Compound, Symmetry, Functional, Remark, Highest Γ-point phonon frequency [cm^-1], measured
Heusler ScPd2Al, -, r²SCAN, without LO-TO splitting, 270, -
CrVMoO7, P-1, r²SCAN+U, without LO-TO splitting, 1002, "highest zone-centre phonon = 982 cm⁻¹ (powder, FT-Raman spectroscopy)"
ScHf6N8, Fm-3m, r²SCAN, without LO-TO splitting, 632, -
Pb2O3, P21/c, r²SCAN, without LO-TO splitting, 565, -